Simulation summary

A free-standing 2D crystal of Mo1 S10 Ti2 W2 was studied in DFT-HSE06, where its theoretical smallest direct gap equals 0.489 eV.

Within DFT (LDA), 10H-zinc sulfide (-1.2% uniaxial deformation along [0001]) is found to have a theoretical smallest direct gap of 2.048 eV. In the lab, unstrained ZnS (F-43m) shows a band gap of 3.7 eV (295 K, optical transmission).

Al1 N2 Sc1 (Pmmn) was studied in DFT-PBE, where its theoretical smallest direct gap equals 0.908 eV.

Within HSE06@PBE, bismuth monochloride (C2/m) is found to have a theoretical smallest direct gap of 0.959 eV.